Calculated properties

Calculations on ordered Zn0.5Cd0.5Al2O4 (space group C2/m) with HISS yield an electron effective mass of 0.36 mₑ.
Calculations on Ti2CN4 (space group P-3m1) (constrained to the Hf2CN4 lattice) with HSE yield a theoretical minimum direct energy gap of 2.478 eV.
With HSE, we obtain for ZnTi4C2P (space group P-6m2) an average DOS within approximately ±0.2 eV of the Fermi level of 0.441 states/eV per atom.
With GGA-PBEsol, we obtain for TlRbI2O6 (space group Pm) a mean atomic volume of 17.8 Å3/atom.
Calculations on BiSb3S4Se2 (space group Cm) with r2SCAN+rVV10 yield a hole eff. mass (directional harmonic avg.) of 0.814 mₑ.
Calculations on RbGe (space group P-62m) with GGA-PBEsol yield a theoretical minimum direct energy gap of 0.969 eV.
With GGA-PBEsol, we obtain for RuMo3 (space group Immm) a softest optical mode frequency at q = 0 (negative if unstable) of 93.76 cm-1.
Calculations on Y2Se2Te (space group Immm) with DFT-LDA yield a softest optical mode frequency at q = 0 (negative if unstable) of 35.73 cm-1.
Calculations on GaAlInP3 (space group Cc) with DFT-LDA yield a hole eff. mass (directional harmonic avg.) of 0.231 mₑ.
With PET-OMat-S (machine-learned potential), we obtain for AgLaTe (space group P4/nmm) a mean atomic volume of 29.6 Å3/atom.
Calculations on magnesite (MgCO3) (space group R-3c) (-1.5% uniaxial strain along [1-100]) with PET-OMat-S+D3(BJ) (machine-learned potential) yield a direction-averaged lattice contribution to the thermal conductivity at room temperature of 17.93 W/(m·K), a basal-plane (⊥ c) lattice thermal conductivity at room temperature of 17.93 W/(m·K), a c-axis phonon thermal conductivity κ_ph at room temperature of 17.93 W/(m·K) and a lattice thermal conductivity (κ_xx + κ_yy + κ_zz)/3 at room temperature with one isotope per element of 18.32 W/(m·K). When unstrained MgCO3 (R-3c) is measured, the thermal conductivity is 7.32 W/(m K) (polycrystal, 99% dense, 308 K, steady state). When unstrained MgCO3 (magnesite, R-3c) is measured, the thermal conductivity is 5.83 W/(m K).
With HISS, we obtain for CaZnO2 (space group P3121) a theoretical band-gap energy of 4.91 eV.
Calculations on W (space group Pm-3n) (-0.75% biaxial strain in the (001) plane) with HSE yield a theoretical band-gap energy of 0.00 eV. In the lab, unstrained W (β, Pm-3n) shows a band gap of 0 eV (a metal, no gap).
Calculations on ordered Cu5Sn0.5Ge0.5 (space group C2/m) with DFT-LDA yield a theoretical band-gap energy of 0.00 eV.
Calculations on Ta2Nb2V2AsP5 (space group Cm) with HSE yield a theoretical band-gap energy of 0.00 eV.
Calculations on CuNiZn2 (space group P4/mmm) with HSE yield a softest optical mode frequency at q = 0 (negative if unstable) of 111.2 cm-1.
With PET-MAD-S 1.6 (machine-learned potential), we obtain for InGa3N2As2 (space group P3m1) a softest optical mode frequency at q = 0 (negative if unstable) of 31.18 cm-1.
With PET-OMat-S (machine-learned potential), we obtain for ordered Ga1.5Al0.5Se0.5Te2.5 (space group Cm) a bulk modulus B of 20 GPa.
Calculations on ordered K0.5Na0.5AuSe (space group Amm2) with HSE yield a bulk modulus B of 10 GPa.
With GGA-PBEsol, we obtain for Zr6AgIn (space group Pm-3) a Poisson's ratio ν_H in the Hill approximation of 0.284, a polycrystalline longitudinal sound velocity of 4.919 km s⁻¹, a shear sound speed (polycrystalline) of 2.702 km s⁻¹ and a Debye temperature from elastic wave velocities of 324.9 K.
With r²SCAN, we obtain for Al3PSb2 (space group I-4m2) (at a pressure of 1.5 GPa) (remark: without LO-TO splitting) a highest-frequency Γ mode without LO–TO splitting of 397 cm-1.
Calculations on Co2Si (space group Fm-3m) (+2% (001) biaxial strain) with HSE (remark: without LO-TO splitting) yield a highest-frequency Γ mode without LO–TO splitting of 433 cm-1.
With HISS, we obtain for Cu3O (space group P-31m) (remark: doubtful) a theoretical minimum direct energy gap of 1.328 eV.
Calculations on SbGaO3 (space group Pcca) with HSEsol+SOC yield a theoretical band-gap energy of 2.58 eV.